DFT results

formula; symmetry; method; average volume per atom [Å3/atom]; observed
Ce3Al; P63/mmc; r²SCAN; 26.4; volume 29.27 Å³/atom (diffraction)
Cr1 Ir4; I4/m, No. 87; r²SCAN; 13.9; -